Relaxed structures from a DFT study of interstitial Fe in LiTaO3 (R3c)

They can include metastable forms and reference structures, such as a clean host or a free molecule. Learned potentials proposed many of the starting structures, and made any amorphous part.

A periodic cell (FeLi16O48Ta16, charge +6, atomic moments summing to 3.7 μB), relaxed in r2SCAN with forces of up to 0.23 eV/Å left:
81
Lattice="5.1374 -8.8982 0 -5.1374 -8.8982 0 -5.1374 -2.9661 -9.201" pbc="T T T"
Li -10.198 -11.861 -9.178
Li -7.651 -7.448 -9.152
Li -2.593 -7.414 -9.172
Ta -7.718 -10.332 -8.73
Ta -2.48 -10.336 -8.554
Ta -5.164 -14.947 -8.414
Ta -5.076 -5.934 -8.422
O -4.098 -19.559 -7.478
O -6.603 -11.56 -7.491
O -7.134 -8.887 -7.478
O -4.189 -16.211 -7.367
O -6.816 -15.071 -7.442
O -1.632 -15.069 -7.436
O -4.523 -13.355 -7.424
O -1.557 -11.664 -7.438
O -1.956 -8.878 -7.443
O -4.137 -7.279 -7.437
O -4.459 -4.433 -7.393
O -4.237 -10.519 -7.345
Li -7.659 -13.329 -7.158
Li -0.014 -8.99 -6.976
Li -5.221 -8.838 -6.993
Li -2.558 -13.366 -6.831
Li -7.669 -10.377 -6.297
Ta -2.504 -16.271 -6.202
Ta -5.158 -12.032 -6.181
Ta -0.066 -11.848 -6.198
Ta -2.589 -7.432 -6.176
O -3.2 -14.805 -5.175
O -6.199 -13.226 -5.16
O -0.988 -13.155 -5.159
O -3.529 -12.038 -5.175
O -0.579 -10.304 -5.19
O -3.584 -8.818 -5.177
O -6.068 -7.697 -5.161
O -0.919 -7.621 -5.162
O -3.272 -5.909 -5.145
O -3.346 -17.916 -5.027
O -6.12 -10.429 -5.001
O -3.375 -2.885 -5.034
Li -0.082 -14.855 -4.613
Li -5.103 -14.839 -4.563
Li -2.521 -10.436 -4.558
Fe 2.563 -10.4 -4.051
Ta -2.584 -13.348 -3.878
Ta -5.028 -8.905 -3.871
Ta -0.081 -8.824 -3.877
Ta -2.621 -4.583 -3.884
O -1.716 -18.121 -2.886
O -1.589 -14.685 -2.883
O -4.231 -13.547 -2.898
O 0.868 -13.538 -2.899
O -1.926 -11.83 -2.886
O -4.143 -10.242 -2.856
O 1.107 -10.238 -2.893
O -1.602 -9.147 -2.855
O -4.527 -7.409 -2.859
O 0.651 -7.353 -2.913
O -1.997 -2.843 -2.885
O -1.601 -5.737 -2.841
Li -2.605 -16.331 -2.377
Li -2.562 -7.458 -2.375
Li -0.019 -11.871 -2.297
Li 0.007 -2.965 -2.282
Ta -0.054 -14.79 -1.629
Ta -2.538 -10.468 -1.555
Ta 0.034 -5.872 -1.571
Ta 2.553 -10.406 -1.281
O -1.003 -16.192 -0.589
O -3.188 -8.876 -0.626
O -0.969 -7.255 -0.645
O -3.501 -6.093 -0.645
O -0.625 -4.382 -0.566
O -0.665 -13.347 -0.533
O 1.591 -11.781 -0.474
O -3.571 -11.712 -0.526
O -0.918 -10.658 -0.546
O 1.831 -8.871 -0.47
O 1.646 -6.148 -0.546
O -0.912 -1.645 -0.474
Li -0.101 -8.955 -0.045

A periodic cell (FeLi16O48Ta16, charge +5, atomic moments summing to 2.9 μB), relaxed in r2SCAN with forces of up to 0.11 eV/Å left:
81
Lattice="5.1374 -8.8982 0 -5.1374 -8.8982 0 -5.1374 -2.9661 -9.201" pbc="T T T"
Li -7.67 -16.266 -9.184
Li -2.616 -16.289 -9.184
Li -5.124 -11.897 -9.18
Ta -7.627 -10.325 -8.535
Ta -2.647 -10.322 -8.534
Ta -5.14 -6.016 -8.539
Ta -5.138 -14.818 -8.349
O -4.243 -19.369 -7.561
O -1.641 -11.765 -7.563
O -4.387 -4.425 -7.56
O -1.58 -15.019 -7.475
O -6.738 -11.641 -7.478
O -4.244 -10.574 -7.519
O -1.949 -8.894 -7.484
O -7.037 -8.816 -7.519
O -4.122 -7.272 -7.52
O -4.104 -16.123 -7.434
O -6.781 -15.057 -7.433
O -4.517 -13.273 -7.435
Li -5.16 -17.678 -6.979
Li -7.605 -13.364 -6.977
Li -2.64 -13.405 -6.984
Li -5.134 -8.886 -6.828
Ta 0.004 -11.857 -6.656
Ta -2.511 -16.366 -6.179
Ta -5.117 -11.774 -6.177
Ta -2.651 -7.425 -6.178
O -3.552 -17.632 -5.163
O -3.137 -14.734 -5.229
O -6.211 -13.133 -5.228
O -3.505 -12.039 -5.151
O -5.779 -10.296 -5.188
O -3.591 -8.74 -5.188
O -0.926 -7.692 -5.225
O -6.04 -7.619 -5.182
O -3.227 -5.886 -5.167
O -0.861 -13.044 -5.115
O -0.605 -10.517 -5.109
O -3.677 -3.099 -5.114
Li -5.136 -14.815 -4.817
Li -7.651 -10.342 -4.579
Li -2.621 -10.336 -4.578
Li -5.139 -5.975 -4.584
Fe -0.002 -11.849 -3.96
Ta -2.657 -13.412 -3.915
Ta -0.018 -8.769 -3.912
Ta -2.463 -4.477 -3.913
Ta -5.139 -8.883 -3.844
O 0.788 -13.245 -3.004
O -1.599 -11.841 -2.999
O 0.813 -10.473 -2.999
O -1.664 -18.044 -2.898
O -1.569 -14.617 -2.899
O -4.227 -13.52 -2.893
O -4.076 -10.195 -2.898
O -1.607 -9.113 -2.9
O 0.676 -7.357 -2.897
O -4.523 -7.306 -2.907
O -1.581 -5.782 -2.896
O -1.959 -2.925 -2.909
Li -2.538 -16.34 -2.304
Li -5.115 -11.804 -2.317
Li -2.616 -7.403 -2.307
Li 0.007 -11.848 -1.674
Ta 0 -5.921 -1.585
Ta -0.053 -14.822 -1.541
Ta 2.595 -10.416 -1.539
Ta -2.542 -10.325 -1.541
O -3.559 -11.706 -0.664
O 1.905 -8.845 -0.667
O -3.487 -6.111 -0.659
O -1.022 -16.135 -0.617
O -3.196 -8.834 -0.606
O -0.982 -7.255 -0.612
O 1.641 -6.102 -0.606
O -0.667 -4.407 -0.611
O -0.924 -1.695 -0.604
O -0.61 -13.289 -0.539
O 1.553 -11.669 -0.54
O -0.938 -10.602 -0.534
Li -5.137 -8.885 -0.516

A periodic cell (FeLi16O48Ta16, charge -2), relaxed in r2SCAN with forces of up to 0.24 eV/Å left:
81
Lattice="5.1374 -8.8982 0 -5.1374 -8.8982 0 -5.1374 -2.9661 -9.201" pbc="T T T"
Li -5.178 -11.794 -9.136
Li -0.032 -11.792 -9.001
Ta -5.144 -14.813 -8.474
Ta -2.539 -10.432 -8.472
Ta -5.166 -5.93 -8.547
Ta -7.774 -10.37 -8.449
O -6.64 -11.714 -7.576
O -4.159 -16.166 -7.504
O -1.641 -15.067 -7.484
O -6.782 -15.025 -7.514
O -4.458 -13.31 -7.502
O -4.214 -10.57 -7.509
O -7.083 -8.87 -7.463
O -1.917 -8.837 -7.533
O -4.209 -19.545 -7.416
O -1.535 -11.675 -7.442
O -4.193 -7.229 -7.438
O -4.521 -4.494 -7.391
Li -7.658 -13.318 -6.904
Li -2.533 -13.32 -6.905
Li -0.006 -8.977 -6.888
Li -5.174 -8.927 -6.861
Ta -2.633 -16.311 -6.163
Ta -5.162 -11.84 -6.189
Ta -2.532 -7.458 -6.21
Ta 0.081 -11.97 -5.951
Li -5.058 -6.086 -5.801
O -1.169 -13.414 -5.428
O -3.185 -2.998 -5.393
O -3.114 -5.882 -5.293
O -3.593 -17.658 -5.181
O -3.309 -14.827 -5.172
O -6.097 -13.18 -5.226
O -3.496 -12.023 -5.213
O -5.744 -10.307 -5.204
O -3.567 -8.705 -5.171
O -0.908 -7.654 -5.206
O -6.089 -7.63 -5.226
O -0.663 -10.39 -5.12
Li -7.611 -10.303 -4.567
Li -2.605 -10.376 -4.518
Li -0.092 -5.9 -4.504
Ta -2.686 -4.355 -3.997
Ta -2.593 -13.293 -3.932
Ta -0.028 -8.904 -3.857
Fe -0.191 -13.667 -3.816
Ta -5.142 -8.818 -3.843
O -1.552 -5.711 -2.964
O -1.675 -17.957 -2.908
O -1.62 -14.739 -2.914
O -2.085 -11.714 -2.878
O -4.207 -10.183 -2.867
O 0.965 -10.206 -2.851
O -1.679 -9.065 -2.873
O 0.626 -7.381 -2.891
O -1.936 -2.841 -2.938
O -4.212 -13.536 -2.847
O -4.443 -7.391 -2.828
O 1.161 -13.512 -2.561
Li -5.162 -11.865 -2.444
Li -0.117 -11.753 -2.181
Li 2.53 -7.403 -2.175
Li -2.551 -7.3 -2.215
Ta -0.056 -14.787 -1.61
Ta 2.568 -10.394 -1.597
Ta -2.606 -10.349 -1.558
Ta -0.049 -5.915 -1.613
O -1.047 -16.175 -0.577
O -0.684 -13.267 -0.58
O -3.57 -11.706 -0.554
O 1.578 -11.685 -0.578
O -0.933 -10.569 -0.602
O 1.908 -8.864 -0.593
O -1.068 -7.235 -0.642
O 1.59 -6.149 -0.596
O -0.696 -4.391 -0.594
O -0.935 -1.645 -0.564
O -3.289 -8.872 -0.538
O -3.545 -6.177 -0.488
Li 2.516 -13.392 -0.019
Li 2.562 -4.494 -0.014

A periodic cell (FeLi16O48Ta16, charge -1, atomic moments summing to 1.1 μB), relaxed in r2SCAN with forces of up to 0.23 eV/Å left:
81
Lattice="5.1374 -8.8982 0 -5.1374 -8.8982 0 -5.1374 -2.9661 -9.201" pbc="T T T"
Li -2.629 -16.347 -9.194
Li -5.173 -11.818 -9.146
Li -0.033 -11.815 -9.007
Ta -5.166 -5.936 -8.557
Ta -5.136 -14.801 -8.457
Ta -2.562 -10.433 -8.463
Ta -7.753 -10.386 -8.441
O -6.645 -11.725 -7.575
O -4.145 -16.16 -7.504
O -6.777 -15.033 -7.52
O -4.458 -13.299 -7.5
O -1.534 -11.665 -7.457
O -4.221 -10.575 -7.499
O -7.078 -8.869 -7.463
O -1.92 -8.838 -7.546
O -4.209 -19.529 -7.438
O -1.626 -15.048 -7.45
O -4.191 -7.23 -7.443
O -4.529 -4.49 -7.397
Li -7.666 -13.337 -6.918
Li -2.534 -13.299 -6.901
Li -0.009 -8.958 -6.886
Li -5.166 -8.921 -6.858
Ta -2.626 -16.319 -6.163
Ta -5.177 -11.839 -6.17
Ta -2.531 -7.467 -6.213
Ta 0.116 -11.936 -6.001
Li -5.05 -6.091 -5.866
O -1.188 -13.299 -5.362
O -3.167 -2.984 -5.4
O -3.11 -5.887 -5.304
O -3.583 -17.654 -5.179
O -3.306 -14.829 -5.154
O -6.096 -13.195 -5.222
O -3.524 -12.035 -5.19
O -5.753 -10.299 -5.204
O -3.568 -8.711 -5.174
O -0.907 -7.666 -5.214
O -6.081 -7.606 -5.213
O -0.647 -10.39 -5.128
Li -7.611 -10.298 -4.558
Li -2.596 -10.384 -4.528
Li -0.111 -5.93 -4.515
Ta -2.667 -4.366 -4.001
Fe -0.107 -13.598 -3.905
Ta -2.676 -13.327 -3.904
Ta -0.024 -8.907 -3.861
Ta -5.141 -8.815 -3.843
O -1.561 -5.732 -2.959
O -1.671 -17.958 -2.909
O -1.597 -14.648 -2.87
O -4.263 -13.522 -2.861
O -2.054 -11.773 -2.892
O -4.188 -10.185 -2.875
O 0.966 -10.206 -2.85
O -1.676 -9.086 -2.877
O 0.622 -7.375 -2.894
O -1.945 -2.85 -2.936
O -4.469 -7.371 -2.828
O 1.15 -13.547 -2.567
Li -5.186 -11.844 -2.422
Li 2.527 -7.393 -2.191
Li -2.564 -7.324 -2.243
Li -0.097 -11.732 -2.133
Ta -2.613 -10.357 -1.566
Ta 2.564 -10.394 -1.599
Ta -0.072 -5.935 -1.601
Ta -0.046 -14.815 -1.535
O -1.031 -16.178 -0.574
O -0.675 -13.276 -0.582
O -3.578 -11.717 -0.571
O 1.57 -11.684 -0.581
O -0.939 -10.585 -0.608
O 1.916 -8.856 -0.596
O -1.072 -7.254 -0.637
O 1.585 -6.149 -0.61
O -0.709 -4.405 -0.581
O -0.933 -1.657 -0.573
O -3.275 -8.883 -0.54
O -3.545 -6.179 -0.486
Li 2.558 -4.492 -0.005

A periodic cell (FeLi16O48Ta16, charge +3, atomic moments summing to 4.8 μB), relaxed in r2SCAN with forces of up to 0.20 eV/Å left:
81
Lattice="5.1374 -8.8982 0 -5.1374 -8.8982 0 -5.1374 -2.9661 -9.201" pbc="T T T"
Li -5.129 -3.032 -9.081
Li -5.125 -11.923 -8.679
Ta -5.143 -6.025 -8.472
Ta -5.141 -14.888 -8.395
Ta -7.68 -10.463 -8.447
Ta -2.595 -10.458 -8.446
O -4.192 -19.588 -7.514
O -4.144 -16.231 -7.507
O -6.809 -15.092 -7.525
O -1.66 -15.114 -7.51
O -4.495 -13.371 -7.45
O -6.673 -11.77 -7.454
O -1.565 -11.784 -7.527
O -7.041 -8.923 -7.507
O -1.949 -8.919 -7.512
O -4.155 -7.341 -7.492
O -4.498 -4.489 -7.514
O -4.212 -10.687 -7.437
Li -5.15 -17.906 -7.051
Li -2.546 -13.412 -6.879
Li -5.138 -8.989 -6.88
Li -2.578 -4.493 -6.878
Ta -2.541 -16.396 -6.199
Ta 0.005 -11.977 -6.191
Ta -2.629 -7.475 -6.197
Ta -5.124 -11.922 -6.057
O -0.673 -10.414 -5.254
O -3.552 -17.735 -5.217
O -3.203 -14.878 -5.189
O -1.016 -13.271 -5.21
O -3.579 -8.798 -5.188
O -6.058 -7.697 -5.192
O -0.93 -7.649 -5.237
O -3.224 -5.955 -5.185
O -3.505 -3.26 -5.198
O -6.13 -13.273 -5.145
O -3.487 -12.129 -5.117
O -5.797 -10.399 -5.146
Li -2.572 -10.442 -4.594
Li -5.146 -5.998 -4.591
Li -2.579 -1.584 -4.593
Li 0.012 -5.994 -4.535
Ta -0.049 -8.933 -4.085
Ta -2.568 -13.498 -3.889
Ta -5.142 -8.942 -3.877
Ta -2.536 -4.529 -3.882
O -1.659 -18.047 -2.88
O -1.543 -14.759 -2.89
O -4.199 -13.677 -2.895
O 0.884 -13.53 -2.876
O -1.811 -11.94 -2.865
O -4.122 -10.293 -2.911
O 0.904 -10.321 -2.875
O -1.602 -9.209 -2.902
O 0.584 -7.518 -2.882
O -4.473 -7.414 -2.904
O -1.592 -5.838 -2.868
O -1.962 -2.97 -2.901
Li -2.548 -7.49 -2.295
Li 2.523 -7.458 -2.294
Li -0.003 -3.081 -2.298
Fe 0.013 -11.932 -2.18
Ta -2.654 -10.43 -1.583
Ta 2.638 -10.407 -1.576
Ta -0.001 -6.008 -1.553
Ta 0.01 -14.991 -1.545
Li -0.02 -8.947 -1.537
O -0.606 -13.326 -0.669
O 1.51 -11.762 -0.67
O -0.875 -10.628 -0.667
O -1.007 -16.237 -0.574
O -3.579 -11.788 -0.614
O -3.204 -8.935 -0.586
O 1.813 -8.936 -0.61
O -0.945 -7.425 -0.6
O -3.477 -6.23 -0.595
O 1.642 -6.228 -0.599
O -0.656 -4.479 -0.607
O -0.932 -1.747 -0.577
Li -2.586 -4.519 -0.021
Li 2.583 -4.53 -0.024

A periodic cell (FeLi16O48Ta16, charge +3, atomic moments summing to 1 μB), relaxed in r2SCAN with forces of up to 0.27 eV/Å left:
81
Lattice="5.1374 -8.8982 0 -5.1374 -8.8982 0 -5.1374 -2.9661 -9.201" pbc="T T T"
Li -5.131 -3.028 -9.099
Li -5.1 -11.914 -8.673
Ta -7.671 -10.469 -8.453
Ta -2.595 -10.448 -8.451
Ta -5.152 -6.025 -8.48
Ta -5.144 -14.897 -8.35
O -4.187 -19.597 -7.529
O -4.165 -16.253 -7.492
O -6.81 -15.071 -7.501
O -1.67 -15.129 -7.517
O -6.656 -11.775 -7.461
O -1.559 -11.777 -7.543
O -7.049 -8.929 -7.512
O -1.955 -8.903 -7.516
O -4.152 -7.328 -7.49
O -4.503 -4.489 -7.526
O -4.476 -13.38 -7.44
O -4.201 -10.688 -7.435
Li -0.023 -9.037 -7.037
Li -2.525 -13.411 -6.866
Li -5.139 -8.989 -6.902
Li -2.587 -4.476 -6.857
Ta -2.547 -16.394 -6.184
Ta 0.005 -11.978 -6.199
Ta -2.627 -7.472 -6.182
Ta -5.128 -11.932 -6.044
O -0.674 -10.407 -5.283
O -3.54 -17.75 -5.2
O -3.189 -14.88 -5.184
O -1.023 -13.277 -5.239
O -3.582 -8.796 -5.186
O -6.056 -7.704 -5.197
O -0.936 -7.668 -5.22
O -3.236 -5.954 -5.168
O -3.499 -3.264 -5.222
O -6.138 -13.26 -5.137
O -3.483 -12.122 -5.106
O -5.79 -10.395 -5.146
Li -2.563 -10.434 -4.625
Li -5.17 -5.998 -4.621
Li -2.568 -1.605 -4.62
Li 0.009 -5.992 -4.53
Ta -0.039 -8.972 -4.071
Ta -2.535 -13.464 -3.871
Ta -5.144 -8.943 -3.888
Ta -2.583 -4.512 -3.862
O -1.661 -18.039 -2.882
O -1.528 -14.769 -2.916
O -4.184 -13.676 -2.898
O -4.125 -10.299 -2.918
O -1.615 -9.216 -2.914
O 0.581 -7.531 -2.885
O -4.466 -7.404 -2.912
O -1.604 -5.824 -2.866
O -1.95 -2.949 -2.927
O 0.874 -13.46 -2.839
O -1.76 -11.946 -2.848
O 0.866 -10.361 -2.84
Li -2.536 -7.499 -2.298
Li 2.525 -7.441 -2.296
Li -0.015 -3.089 -2.306
Fe -0.004 -11.925 -1.942
Ta 0.026 -14.974 -1.578
Ta -2.654 -10.446 -1.611
Ta 2.62 -10.406 -1.61
Ta -0.001 -6.007 -1.571
Li -0.022 -8.939 -1.537
O -0.628 -13.277 -0.694
O 1.492 -11.798 -0.692
O -0.841 -10.649 -0.693
O -1.003 -16.189 -0.579
O -3.583 -11.788 -0.621
O -3.175 -8.953 -0.594
O 1.818 -8.939 -0.612
O -0.941 -7.426 -0.609
O -3.477 -6.232 -0.602
O 1.637 -6.23 -0.606
O -0.652 -4.483 -0.614
O -0.964 -1.763 -0.583
Li -2.573 -4.538 -0.021
Li 2.56 -4.529 -0.023

A periodic cell (FeLi16O48Ta16, charge +3, atomic moments summing to 2.9 μB), relaxed in r2SCAN with forces of up to 0.23 eV/Å left:
81
Lattice="5.1374 -8.8982 0 -5.1374 -8.8982 0 -5.1374 -2.9661 -9.201" pbc="T T T"
Li -5.135 -3.033 -9.089
Li -5.125 -11.919 -8.674
Ta -5.152 -6.024 -8.478
Ta -5.158 -14.877 -8.37
Ta -7.678 -10.464 -8.446
Ta -2.595 -10.457 -8.449
O -4.192 -19.589 -7.515
O -4.159 -16.227 -7.502
O -6.819 -15.089 -7.519
O -1.67 -15.119 -7.515
O -1.565 -11.782 -7.534
O -7.054 -8.922 -7.506
O -1.949 -8.913 -7.522
O -4.159 -7.339 -7.495
O -4.507 -4.488 -7.523
O -4.474 -13.375 -7.443
O -6.666 -11.765 -7.449
O -4.208 -10.688 -7.436
Li -5.152 -17.914 -7.045
Li -2.531 -13.412 -6.861
Li -5.15 -8.99 -6.893
Li -2.587 -4.484 -6.878
Ta -2.546 -16.386 -6.182
Ta 0.007 -11.974 -6.192
Ta -2.635 -7.483 -6.195
Ta -5.121 -11.93 -6.048
O -0.676 -10.408 -5.269
O -3.552 -17.736 -5.205
O -3.184 -14.871 -5.177
O -6.123 -13.28 -5.152
O -1.014 -13.271 -5.219
O -3.583 -8.809 -5.191
O -6.055 -7.705 -5.195
O -0.939 -7.658 -5.232
O -3.226 -5.962 -5.192
O -3.495 -3.268 -5.215
O -3.48 -12.121 -5.106
O -5.797 -10.405 -5.141
Li -2.562 -10.442 -4.589
Li -5.15 -5.998 -4.599
Li -2.58 -1.596 -4.621
Li 0.026 -5.994 -4.531
Ta -0.056 -8.946 -4.08
Ta -2.535 -13.459 -3.865
Ta -5.133 -8.957 -3.885
Ta -2.551 -4.534 -3.88
O -1.669 -18.041 -2.893
O -1.532 -14.765 -2.903
O -4.176 -13.667 -2.886
O 0.905 -13.568 -2.88
O -1.752 -11.929 -2.851
O 0.862 -10.354 -2.852
O -4.116 -10.298 -2.912
O -1.61 -9.201 -2.898
O 0.588 -7.528 -2.883
O -4.469 -7.431 -2.899
O -1.577 -5.839 -2.879
O -1.964 -2.966 -2.915
Li -2.54 -7.488 -2.29
Li 2.522 -7.442 -2.303
Li -0.005 -3.081 -2.298
Fe 0.054 -11.951 -2.046
Ta 0.024 -14.998 -1.572
Ta -2.635 -10.43 -1.575
Ta 2.629 -10.391 -1.617
Ta 0 -6.005 -1.564
Li -0.032 -8.942 -1.53
O -0.61 -13.281 -0.719
O 1.471 -11.779 -0.721
O -1.007 -16.218 -0.578
O -3.588 -11.782 -0.618
O -0.893 -10.587 -0.604
O -3.204 -8.932 -0.591
O 1.81 -8.943 -0.613
O -0.946 -7.416 -0.6
O -3.481 -6.227 -0.593
O 1.642 -6.233 -0.604
O -0.658 -4.481 -0.613
O -0.964 -1.758 -0.584
Li -2.588 -4.529 -0.015
Li 2.571 -4.529 -0.044

A periodic cell (FeLi16O48Ta16, charge +1, atomic moments summing to 3 μB), relaxed in r2SCAN with forces of up to 0.23 eV/Å left:
81
Lattice="5.1374 -8.8982 0 -5.1374 -8.8982 0 -5.1374 -2.9661 -9.201" pbc="T T T"
Li -5.147 -11.875 -9.156
Li 0.007 -11.876 -9.152
Li -2.551 -7.401 -9.151
Fe -2.765 -16.304 -8.557
Ta -5.112 -14.861 -8.453
Ta -2.568 -10.391 -8.478
Ta -7.707 -10.384 -8.439
Ta -5.144 -5.938 -8.448
O -4.227 -19.464 -7.5
O -6.802 -15.071 -7.504
O -4.454 -13.322 -7.505
O -6.69 -11.711 -7.496
O -1.565 -11.703 -7.488
O -4.212 -10.601 -7.495
O -1.935 -8.866 -7.489
O -4.161 -7.273 -7.493
O -4.503 -4.401 -7.494
O -1.638 -15 -7.404
O -7.017 -8.921 -7.362
O -4.277 -16.178 -7.251
Li -7.694 -13.361 -7.091
Li -2.565 -13.328 -6.787
Li -0.051 -8.953 -6.773
Li -5.111 -8.908 -6.817
Ta -5.11 -11.861 -6.19
Ta -0.026 -11.864 -6.172
Ta -2.555 -7.44 -6.185
Ta -2.567 -16.34 -6.016
O -6.109 -13.228 -5.235
O -1.001 -13.166 -5.173
O -3.481 -12.08 -5.182
O -5.757 -10.365 -5.173
O -0.647 -10.328 -5.189
O -3.576 -8.761 -5.194
O -3.259 -5.903 -5.225
O -3.482 -3.134 -5.222
O -3.553 -17.677 -5.078
O -3.212 -14.784 -5.099
O -6.034 -7.61 -5.102
O -0.961 -7.641 -5.148
Li 0.007 -5.968 -4.555
Li -0.02 -14.814 -4.547
Li -7.644 -10.389 -4.548
Li -2.563 -10.383 -4.533
Ta -2.564 -4.461 -4.062
Ta -2.583 -13.319 -3.829
Ta -5.09 -8.91 -3.847
Ta -0.02 -8.93 -3.822
O -1.636 -18.04 -2.895
O -1.534 -14.653 -2.879
O 0.994 -13.578 -2.881
O -1.911 -11.81 -2.862
O -4.126 -10.242 -2.867
O -1.663 -9.115 -2.853
O 0.611 -7.361 -2.877
O -1.58 -5.707 -2.883
O -1.969 -2.971 -2.89
O -4.206 -13.525 -2.836
O 0.96 -10.236 -2.828
O -4.455 -7.401 -2.837
Li 0.004 -11.896 -2.26
Li -2.531 -7.417 -2.288
Li 2.565 -7.416 -2.299
Li -0.011 -2.952 -2.272
Ta -0.018 -14.845 -1.586
Ta 2.59 -10.358 -1.586
Ta 0 -5.947 -1.558
Li -2.566 -4.431 -1.574
Ta -2.568 -10.39 -1.521
O -0.991 -16.162 -0.586
O -0.625 -13.313 -0.592
O 1.623 -11.784 -0.622
O -3.597 -11.717 -0.57
O -3.215 -8.852 -0.558
O 1.92 -8.854 -0.597
O -1.02 -7.245 -0.586
O 1.638 -6.132 -0.579
O -3.438 -6.018 -0.585
O -0.77 -4.425 -0.575
O -0.934 -1.705 -0.581
O -0.942 -10.602 -0.539

A periodic cell (FeLi16O48Ta16, atomic moments summing to 2.1 μB), relaxed in r2SCAN with forces of up to 0.30 eV/Å left:
81
Lattice="5.1374 -8.8982 0 -5.1374 -8.8982 0 -5.1374 -2.9661 -9.201" pbc="T T T"
Li -2.55 -16.27 -9.173
Li -2.549 -7.451 -9.175
Li -5.107 -11.834 -9.127
Li -5.111 -2.955 -9.147
Ta -5.092 -5.914 -8.692
Ta -7.678 -10.37 -8.45
Ta -5.14 -14.796 -8.449
Ta -2.555 -10.38 -8.441
O -4.185 -7.466 -7.656
O -4.189 -19.454 -7.493
O -4.122 -16.114 -7.49
O -6.804 -14.998 -7.503
O -1.614 -15.028 -7.514
O -4.48 -13.287 -7.474
O -6.67 -11.68 -7.482
O -1.555 -11.706 -7.478
O -4.2 -10.596 -7.491
O -1.898 -8.85 -7.517
O -7.035 -8.842 -7.486
O -4.425 -4.335 -7.543
Li -7.645 -13.288 -6.862
Li -2.555 -13.333 -6.885
Li -5.154 -8.971 -6.882
Li -0.015 -8.856 -6.862
Fe -4.864 -6.064 -6.329
Ta -2.545 -16.271 -6.201
Ta 0.051 -11.862 -6.185
Ta -2.679 -7.4 -6.249
Ta -5.114 -11.848 -6.134
O -3.542 -17.597 -5.211
O -3.18 -14.759 -5.199
O -0.928 -13.25 -5.201
O -6.118 -13.166 -5.179
O -3.453 -12.05 -5.188
O -5.764 -10.31 -5.19
O -0.618 -10.338 -5.205
O -3.561 -8.748 -5.178
O -5.99 -7.56 -5.203
O -0.95 -7.615 -5.196
O -3.463 -3.136 -5.181
O -3.243 -5.807 -5.14
Li -2.533 -10.355 -4.589
Li -0.018 -5.934 -4.581
Li 2.574 -10.34 -4.548
Li -0.023 -14.743 -4.071
Ta -0.014 -8.833 -3.953
Ta -2.545 -13.329 -3.857
Ta -5.103 -8.871 -3.847
Ta -2.557 -4.427 -3.834
O -1.63 -17.956 -2.912
O -1.531 -14.633 -2.854
O -4.179 -13.531 -2.902
O -1.879 -11.792 -2.92
O -4.118 -10.201 -2.884
O 1.02 -10.173 -2.919
O -1.628 -9.087 -2.904
O -4.481 -7.331 -2.861
O 0.662 -7.335 -2.929
O -1.547 -5.762 -2.913
O -1.909 -2.878 -2.906
O 0.94 -13.529 -2.833
Li -5.142 -11.845 -2.404
Li 0.03 -11.817 -2.273
Li -2.55 -7.383 -2.275
Li 2.575 -7.386 -2.244
Ta -2.508 -10.33 -1.593
Ta 2.53 -10.341 -1.601
Ta 0.031 -5.954 -1.583
Ta 0.022 -14.816 -1.462
O -0.667 -4.396 -0.688
O -0.966 -16.16 -0.559
O -0.648 -13.287 -0.551
O -3.481 -11.71 -0.629
O 1.563 -11.667 -0.595
O -0.89 -10.552 -0.592
O -3.182 -8.827 -0.603
O 1.931 -8.822 -0.601
O -0.983 -7.244 -0.597
O 1.676 -6.152 -0.627
O -3.458 -6.097 -0.554
O -0.924 -1.634 -0.632

A periodic cell (FeLi16O48Ta16, charge -1, atomic moments summing to 1.1 μB), relaxed in r2SCAN with forces of up to 0.28 eV/Å left:
81
Lattice="5.1374 -8.8982 0 -5.1374 -8.8982 0 -5.1374 -2.9661 -9.201" pbc="T T T"
Li -2.609 -16.279 -9.197
Li -5.096 -11.843 -9.136
Li -2.513 -7.404 -9.016
Ta -5.191 -14.806 -8.459
Ta -5.136 -5.904 -8.534
Ta -7.695 -10.392 -8.449
Ta -2.56 -10.335 -8.442
O -4.273 -10.621 -7.567
O -4.221 -19.474 -7.494
O -4.13 -16.155 -7.539
O -6.774 -15.078 -7.455
O -4.486 -13.301 -7.493
O -6.72 -11.724 -7.494
O -7.067 -8.848 -7.525
O -1.605 -14.993 -7.429
O -1.58 -11.673 -7.448
O -1.967 -8.83 -7.442
O -4.193 -7.179 -7.383
O -4.504 -4.421 -7.429
Li -7.673 -13.388 -6.89
Li -5.164 -8.925 -6.918
Li -0.061 -8.839 -6.851
Li -2.592 -13.302 -6.849
Ta -2.642 -16.318 -6.207
Ta -5.098 -11.827 -6.17
Ta 0.009 -11.82 -6.161
Ta -2.688 -7.496 -6.01
Li -5.329 -5.934 -5.82
O -3.583 -9.113 -5.401
O -6.128 -7.71 -5.294
O -3.18 -5.691 -5.325
O -3.627 -17.627 -5.217
O -3.2 -14.796 -5.167
O -6.099 -13.166 -5.191
O -0.986 -13.176 -5.205
O -3.48 -12.104 -5.196
O -5.829 -10.368 -5.213
O -0.657 -10.321 -5.167
O -0.967 -7.607 -5.134
O -3.49 -3.071 -5.141
Li -2.526 -19.156 -4.512
Li -2.55 -10.495 -4.55
Li -0.019 -5.9 -4.537
Ta -5.024 -8.852 -4.001
Ta -0.006 -8.873 -3.851
Fe -3.994 -6.473 -3.877
Ta -2.498 -4.332 -3.9
Ta -2.512 -13.377 -3.837
O -1.632 -18.032 -2.948
O -4.166 -13.516 -2.862
O 0.971 -13.542 -2.859
O -1.88 -11.807 -2.909
O -4.069 -10.223 -2.926
O 1.008 -10.198 -2.892
O 0.672 -7.348 -2.876
O -1.475 -5.681 -2.897
O -1.589 -14.672 -2.814
O -1.619 -9.073 -2.842
O -1.856 -2.891 -2.838
O -4.656 -7.566 -2.559
Li -5.088 -11.813 -2.388
Li -2.498 -16.347 -2.261
Li 0.039 -11.821 -2.173
Li -2.414 -7.402 -2.108
Ta -2.579 -10.371 -1.589
Ta 2.597 -10.31 -1.594
Ta 0.026 -5.904 -1.563
Ta 0.03 -14.79 -1.531
O -0.67 -13.252 -0.575
O -3.557 -11.703 -0.577
O 1.568 -11.646 -0.615
O -0.931 -10.565 -0.582
O -3.205 -8.854 -0.586
O 1.95 -8.79 -0.624
O -1.003 -7.239 -0.61
O -3.466 -6.124 -0.569
O -0.658 -4.386 -0.559
O -0.904 -1.623 -0.555
O -1.019 -16.076 -0.468
O 1.633 -6.069 -0.532
Li 0 -17.702 -0.024
